First-principles data

compound	space group	system	method	remark	volume [Å³/atom]	expt.
Pt₂Se₆Zr	C2/m, No. 12	+1.2% biaxial strain in the (001) plane	HSE06+D3	-	23.1	-
ZnHg3P8	C2/m	+1.5% biaxial strain in the (100) plane	rVV10	doubtful: a label or description may not fit the structure that was computed	22.2	-
C₆H₁₄O₅	C2, No. 5	at 1.5 GPa	HSE06+D3(BJ)	-	7.2	C6H14O5 (C2) at ambient pressure: volume = 7.92 Å³/atom (296 K, diffraction)
NaSbSr	P6₃/mmc, No. 194	-0.5% uniaxial strain along [1-100]	rSCAN	-	32.0	-
Pt₅S₃Se₆Te	P3m1, No. 156	-	rev-vdW-DF2	-	20.1	-
SSe₄Sn₄Sr	Immm, No. 71	-	DFT-PBEsol	-	26.6	-
Cu₆Si	P4/mmm, No. 123	-	DFT (r2SCAN)	-	12.5	-
Bi₃O₉Ru₂Sc	C2/m, No. 12	at 15 GPa	DFT (r2SCAN)	-	12.1	-
AgAsFLa	P4/nmm, No. 129	-	DFT-PBEsol	-	18.5	-
HfTaNb2W4	C2/m	-	PET-OMat-S (machine-learned potential)	-	17.4	-
Re3PtS4Te4	R3m	-	DFT-PBEsol	-	22.7	-
Nb₇O₃₀W₆	P3, No. 143	-	vdW-DF3-opt1	-	13.0	-
Co₄CuNiRu₆	P3m1, No. 156	-	PET-OMat-S (machine-learned potential)	-	12.7	-
Au₂Cu₃Pd₃	Cmmm, No. 65	-1% biaxial strain in the (001) plane	EAM (force field)	-	14.2	-
Al₄Cu₂Rh	C2/m, No. 12	-	r2SCAN+rVV10	-	13.7	-
C₄V₂WZr	C2/m, No. 12	-	DFT-PBEsol	-	10.1	-
HgCr2O4	I41/amd	-3% biaxial strain in the (100) plane	hybrid DFT (HSE06)	-	11.3	unstrained HgCr2O4 (Fd-3m): volume = 11.53 Å³/atom (293 K, diffraction)
Y3P2Bi	P-3m1	at 4 GPa	DFT (r2SCAN)	-	24.3	-
MgS₄Sn₃	R3̄m, No. 166	-	vdW-DF2	-	25.4	-
ScZn3AlO6	R3m	at 1.5 GPa	PET-OMat-S (machine-learned potential)	-	11.5	-
GaHf₂N	R3̄m, No. 166	-1% uniaxial strain along [11-20]	DFT (r2SCAN)	-	15.2	-
GaSc2N3	Cmcm	-3% biaxial strain in the (100) plane	DFT-PBEsol	-	12.1	-
Al₃RhTi₂	Cmmm, No. 65	-	DFT (r2SCAN)	-	15.2	-
FeNi₂Ta	I4/mmm, No. 139	-	DFT (r2SCAN)	-	12.4	-